First-principles data

[r²SCAN+D3(BJ)] C26H12Br4FeO2S12 (No. 15), -1% equibiaxial strain in (001): V/N = 15 Å³/atom; vs lab value: unstrained C26H12Br4FeO2S12 (C2/c): volume 15.47 Å³/atom (296 K, diffraction)
[r²SCAN] Sc5AsBi4 (No. 71), in the unit cell of Sc5SbBi4: average DOS within approximately ±0.2 eV of the Fermi level = 0.165 states/eV per atom
[PBEsol] Ta3Ni (No. 223) (remark: without LO-TO splitting): top zone-centre optical mode = 271 cm⁻¹
[rMS-RPBEl] ZnGeO3 (No. 155): V/N = 10 Å³/atom
[PBEsol+DMFT] V2Al5Fe (No. 65), under 10 GPa pressure: maximum dynamically screened moment of a d shell in the paramagnetic state = 1.869 μB, instantaneous d-shell moment (maximum over sites) = 2.323 μB
[r²SCAN] Cs2AuH5 (I4mm), -2% biaxial strain in the (001) plane: V/N = 23 Å³/atom
[MEAM (force field)] Fe5Al3 (No. 65), ε_[001] = -1.5%, uniaxial: total energy per atom referenced to zero strain = 1.500 meV/atom, uniaxial normal stress (compression negative) = -2.580 GPa
[M05-2X] SrGeF6 (R-3): calculated band gap = 12.8 eV
[SevenNet-l3i5 (machine-learned potential)] Ru2Ir9Co (No. 123), +0.5% equibiaxial strain in (100): total energy per atom referenced to zero strain = 0.785 meV/atom, direction-averaged in-plane stress σ_ip (positive for tension) = 1.719 GPa
[r²SCAN] LaSc3Co4Ge2Si2 (No. 107), -1% equibiaxial strain in (001): V/N = 17 Å³/atom
[r²SCAN] ZrCuAl (No. 189): formation energy per atom = -0.5 eV per atom
[r²SCAN] Cs2Cd2SbBi (No. 99): average DOS within approximately ±0.2 eV of the Fermi level = 0.084 states/eV per atom
[rVV10] C6H12AgN2O8 (No. 2), +1.2% equibiaxial strain in (001): average DOS within approximately ±0.4 eV of the Fermi level = 0.097 states/eV per atom, total energy per atom referenced to zero strain = 0.244 meV/atom, direction-averaged in-plane stress σ_ip (positive for tension) = 0.368 GPa
[rVV10] Ti2MnFeIr2Al2 (P-4m2): formation energy per atom = -0.7 eV per atom
[r²SCAN] Ru5Pt2Si2Ge2 (P3m1), at 15 GPa: V/N = 14 Å³/atom
[r²SCAN] MnPb2 (I4/mcm) (remark: not the ground state; doubtful): Voigt–Reuss–Hill shear modulus = 20.09 GPa, aggregate Young's modulus Y (VRH) = 52.64 GPa, C11 = 69.90 GPa, C12 = 39.70 GPa, C13 = 30.94 GPa, C33 = 73.66 GPa
[rev-vdW-DF2] SnGeSe3 (No. 162): reflectivity at 589 nm = 33.55 %, n(589 nm) = 3.238, 589 nm extinction coefficient = 1.237, n(193 nm) = 1.398, 193 nm extinction coefficient = 2.329
[HSE06] CrAs2 (No. 194): formation energy per atom = 0.3 eV per atom
[HSE06+D3] PICl6 (No. 113), under 2 GPa pressure: calculated band gap = 3.6 eV
[r²SCAN] Pb3CdSnS5 (No. 160): formation energy per atom = -0.6 eV per atom
[PBEsol] Au3Cu (Pmmn): formation energy per atom = 0.0 eV per atom; vs lab value: Au3Cu (phase not stated): formation enthalpy -16.1 kJ/mol (298 K)
[r²SCAN] GeSiCSn (No. 24), ε_[010] = +1%, uniaxial: electron band mass = 0.38 m_e
[PBEsol] BaIrPtO6 (No. 149), +1% equibiaxial strain in (0001): net spin moment = 0.2 μB per atom
[LDA (VWN)] Nb4Ru5Pt (No. 12): average DOS within approximately ±0.2 eV of the Fermi level = 0.647 states/eV per atom
[MS0] C4H9As7 (No. 11) (remark: doubtful: it includes the strain energy of another functional's geometry): formation energy per atom = 0.2 eV per atom
[PBEsol] Y8AsPS4 (No. 38): calculated band gap = 0.0 eV
[AM05] PdTe5 (Cmmm) (remark: doubtful): average DOS within approximately ±0.2 eV of the Fermi level = 0.365 states/eV per atom
[MACE-MPA-0 (machine-learned potential)] Sr2ZnN2O8 (C2/m): V/N = 14 Å³/atom
[PET-OMAD-S (machine-learned potential)] Mg3Zn4Si2 (No. 189): Voigt–Reuss–Hill shear modulus = 24.95 GPa, aggregate Young's modulus Y (VRH) = 67.08 GPa, C11 = 104.7 GPa, C12 = 55.93 GPa, C13 = 52.35 GPa, C33 = 114.7 GPa
[r²SCAN] AgGaSe2 (No. 115): V/N = 25 Å³/atom; vs lab value: AgGaSe2 (I-42d): volume 24.42 Å³/atom (diffraction)
[r²SCAN] B2 MnRh: average DOS within approximately ±0.2 eV of the Fermi level = 0.873 states/eV per atom, average band velocity magnitude at E_F = 3.995 10⁵ m/s, spin polarization near E_F = 54.90 %, maximum site-projected spin moment = 3.785 μB; vs lab value: MnRh (tetragonal CuAu (L1_0) type, P4/mmm): ordered moment 2.3 μB (for Mn, 77 K, neutron diffraction)
[PBEsol+U] delafossite ScCuO2 (No. 166), +3% equibiaxial strain in (0001): calculated band gap = 2.7 eV; vs lab value: unstrained ScCuO2 (3-layer polytype, R-3m): optical gap 3.88 eV (powder, UV-vis absorption spectra)